formula, space group, system, method, remark, computed E_gap [eV], observed
VIrSn, #216, -, LDA, -, 0.3, -
Mg3BN3, P63/mmc, -, r²SCANh, -, 2.5, -
SrMg5, #191, -, HSE06, -, 0.0, -
K3Au3H4F2, #8, -, HISS, -, 3.8, -
Bi4As2Se3S, Cm, -, LDA, doubtful: the gap is so narrow that the bands may be crossed or inverted, 0.1, -
B4P3Sb, #38, -, TASK, -, 0.6, -
1T-TiSe2, #164, +2.4% uniaxial deformation along [11-20], r²SCAN, -, 0.0, unstrained TiSe2 (P-3m1): band gap = 0.07 eV
ZnIn2GeN4, I-42m, -, HISS, -, 2.5, -
KB3S5, #1, -1.2% uniaxial deformation along [010], r²SCAN, -, 2.9, -
Cs2KRhCl6, #225, -, rSCAN, -, 2.0, -
W3Mo, #225, -, LDA, -, 0.0, -
AlB2-type HfB2, -, -, HSE12s, -, 0.0, "band gap = 0 eV (a metal, no gap)"